In experiments on Ba5(BO3)3F (Pnma), the optical gap is 5.3 eV (orthorhombic, Sr5(BO3)3F type, single crystal, 300 K, optical absorption). At the G0W0@HSE06 level, Ba5(BO3)3F (Pnma) (using the r²SCAN-relaxed structure) shows a computed band gap of 7.07 eV.
According to r²SCAN+D3, 211 MAX phase V2AlC (remark: without LO-TO splitting) has a highest zone-center phonon of 711 cm-1.